Calculated properties

According to GGA-PBEsol, MgWRu2 (P4/mmm) has an elastic stiffness c13 of 117.3 GPa, an elastic stiffness c33 of 260.7 GPa, an elastic stiffness c44 of 109.1 GPa, a Drude plasma energy ħω_p averaged over directions of 4.096 eV, an intraband plasma energy for polarisation parallel to the basal plane of 4.717 eV and a c-axis unscreened plasma energy of 2.414 eV.
At the DFT-LDA level, Sc2SeS (R-3m) shows an elastic stiffness c13 of 80.94 GPa, an elastic stiffness c33 of 166.3 GPa, an elastic stiffness c44 of 85.99 GPa, a ν_H of 0.272, a polycrystalline longitudinal sound velocity of 6.293 km/s and a transverse wave speed c_T in a polycrystalline solid of 3.523 km/s.
At the HISS level, Rb2PBr5 (I4mm) shows an elastic stiffness c13 of 7.30 GPa, an elastic stiffness c33 of 17.15 GPa, an elastic stiffness c44 of 6.55 GPa, a ν_H of 0.259, a polycrystalline longitudinal sound velocity of 2.286 km/s and a transverse wave speed c_T in a polycrystalline solid of 1.304 km/s.
According to GGA-PBEsol, ordered AlP0.4As0.6 (I-4m2) has an elastic stiffness c13 of 58.96 GPa, an elastic stiffness c33 of 114.6 GPa, an elastic stiffness c44 of 54.24 GPa, a ν_H of 0.272, a hardness (Vickers, empirical estimate) of 6.330 GPa and a polycrystalline longitudinal sound velocity of 6.463 km/s.
At the GGA-PBEsol level, Cu2ZnBr4 (P-42m) shows an elastic stiffness c13 of 24.68 GPa, an elastic stiffness c33 of 38.19 GPa, an elastic stiffness c44 of 18.69 GPa, a ν_H of 0.314, a polycrystalline longitudinal sound velocity of 2.971 km/s and a transverse wave speed c_T in a polycrystalline solid of 1.546 km/s.
According to HSE, HfPtAg (I4mm) has an elastic stiffness c13 of 102.8 GPa, an elastic stiffness c33 of 241.1 GPa, an elastic stiffness c44 of 75.24 GPa and a ν_H of 0.311.
At the GGA-PBEsol level, CsYO2 (R-3m) shows an elastic stiffness c13 of 34.31 GPa, an elastic stiffness c33 of 159.6 GPa, an elastic stiffness c44 of 28.04 GPa, a ν_H of 0.267, a polycrystalline longitudinal sound velocity of 5.072 km/s and a transverse wave speed c_T in a polycrystalline solid of 2.858 km/s.
According to GGA-PBEsol, InAl4P3As2 (R3m) has an elastic stiffness c13 of 41.53 GPa, an elastic stiffness c33 of 147.3 GPa, an elastic stiffness c44 of 34.73 GPa, a ν_H of 0.278, a hardness (Vickers, empirical estimate) of 6.006 GPa and a polycrystalline longitudinal sound velocity of 6.117 km/s.
At the GFN1-xTB (tight binding) level, Cu2ZnI4 (P-42m) shows an elastic stiffness c13 of 19.41 GPa, an elastic stiffness c33 of 37.62 GPa, an elastic stiffness c44 of 16.97 GPa, a ν_H of 0.285, a polycrystalline longitudinal sound velocity of 2.853 km/s and a transverse wave speed c_T in a polycrystalline solid of 1.566 km/s.
According to GGA-PBEsol, CaMgPt2O6 (R3) has an elastic stiffness c13 of 147.3 GPa, an elastic stiffness c33 of 186.3 GPa, an elastic stiffness c44 of 105.8 GPa, a ν_H of 0.331, a polycrystalline longitudinal sound velocity of 5.758 km/s and a transverse wave speed c_T in a polycrystalline solid of 2.893 km/s.
At the GGA-PBEsol level, Rb2HgSe2 (I4/mmm) shows an elastic stiffness c13 of 4.32 GPa, an elastic stiffness c33 of 32.64 GPa, an elastic stiffness c44 of 0.48 GPa and a ν_H of 0.368.
According to AM05, ordered Sr0.5Ca0.5S (R-3m) has an elastic stiffness c13 of 35.68 GPa, an elastic stiffness c33 of 94.70 GPa, an elastic stiffness c44 of 45.18 GPa, a ν_H of 0.226, a polycrystalline longitudinal sound velocity of 5.704 km/s and a transverse wave speed c_T in a polycrystalline solid of 3.393 km/s.
According to HSE, Y2OH4 (R-3m) has an elastic stiffness c13 of 41.46 GPa, an elastic stiffness c33 of 196.8 GPa, an elastic stiffness c44 of 56.89 GPa, a ν_H of 0.253, a polycrystalline longitudinal sound velocity of 6.359 km/s and a transverse wave speed c_T in a polycrystalline solid of 3.659 km/s.
At the GGA-PBEsol level, Li2RaSiS4 (I-42m) shows an elastic stiffness c13 of 29.59 GPa, an elastic stiffness c33 of 60.17 GPa, an elastic stiffness c44 of 18.24 GPa, a ν_H of 0.297, a polycrystalline longitudinal sound velocity of 4.392 km/s and a transverse wave speed c_T in a polycrystalline solid of 2.360 km/s.
At the HSE level, Mo2GaC (P-6m2) shows an elastic stiffness c13 of 129.5 GPa, an elastic stiffness c33 of 444.8 GPa, an elastic stiffness c44 of 189.0 GPa, a ν_H of 0.242, a polycrystalline longitudinal sound velocity of 7.052 km/s and a transverse wave speed c_T in a polycrystalline solid of 4.114 km/s.
At the GGA-PBEsol level, AgInTe2 (R3m) shows an elastic stiffness c13 of 28.00 GPa, an elastic stiffness c33 of 63.04 GPa, an elastic stiffness c44 of 9.77 GPa, a ν_H of 0.386, a polycrystalline longitudinal sound velocity of 3.080 km/s and a transverse wave speed c_T in a polycrystalline solid of 1.329 km/s. In experiments on AgInTe2 (diamond-like, I-42d), the longitudinal speed of sound is 3.159 km/s (ceramic, ultrasonic resonance interference) and the transverse speed of sound is 1.516 km/s (ceramic, ultrasonic resonance interference).
According to HSE, HfRhCuZn (I-4m2) has an elastic stiffness c13 of 139.3 GPa, an elastic stiffness c33 of 223.4 GPa, an elastic stiffness c44 of 72.36 GPa and a ν_H of 0.375.
At the GGA-PBEsol level, FeCo4Ni (P3m1) shows an elastic stiffness c13 of 114.3 GPa, an elastic stiffness c33 of 399.5 GPa, an elastic stiffness c44 of 71.32 GPa, a max. atomic spin moment m_s of 2.130 μ_B, a ν_H of 0.321 and a polycrystalline longitudinal sound velocity of 6.010 km/s.
According to GGA-PBEsol, SrSnTeO6 (P312) has an elastic stiffness c13 of 51.13 GPa, an elastic stiffness c33 of 99.84 GPa, an elastic stiffness c44 of 39.52 GPa, a ν_H of 0.293, a polycrystalline longitudinal sound velocity of 5.337 km/s and a transverse wave speed c_T in a polycrystalline solid of 2.885 km/s.
At the GGA-PBEsol level, RbIrSe2 (R3m) shows an elastic stiffness c13 of 35.51 GPa, an elastic stiffness c33 of 79.55 GPa, an elastic stiffness c44 of 27.30 GPa, a ν_H of 0.275, a polycrystalline longitudinal sound velocity of 3.730 km/s and a transverse wave speed c_T in a polycrystalline solid of 2.079 km/s.
At the GGA-PBEsol level, ordered In0.5Al0.5Sb0.75As0.25 (P-4m2) shows an elastic stiffness c13 of 39.42 GPa, an elastic stiffness c33 of 74.76 GPa, an elastic stiffness c44 of 33.61 GPa, a ν_H of 0.283, a hardness (Vickers, empirical estimate) of 3.946 GPa and a polycrystalline longitudinal sound velocity of 4.160 km/s.
At the GGA-PBEsol level, NaInPbO4 (I-4) shows an elastic stiffness c13 of 29.67 GPa, an elastic stiffness c33 of 28.54 GPa, an elastic stiffness c44 of 16.78 GPa, a ν_H of 0.372, a polycrystalline longitudinal sound velocity of 2.879 km/s and a transverse wave speed c_T in a polycrystalline solid of 1.302 km/s.
At the GGA-PBEsol level, CoRu3Ni4 (P4/mmm) shows an elastic stiffness c13 of 215.6 GPa, an elastic stiffness c33 of 336.4 GPa, an elastic stiffness c44 of 186.4 GPa, a max. atomic spin moment m_s of 1.779 μ_B, a ν_H of 0.299 and a polycrystalline longitudinal sound velocity of 6.376 km/s.
At the GGA-PBEsol level, WRu2Ni (P4/mmm) shows an elastic stiffness c13 of 259.6 GPa, an elastic stiffness c33 of 453.6 GPa, an elastic stiffness c44 of 216.0 GPa, a ν_H of 0.276, a polycrystalline longitudinal sound velocity of 6.202 km/s and a transverse wave speed c_T in a polycrystalline solid of 3.448 km/s.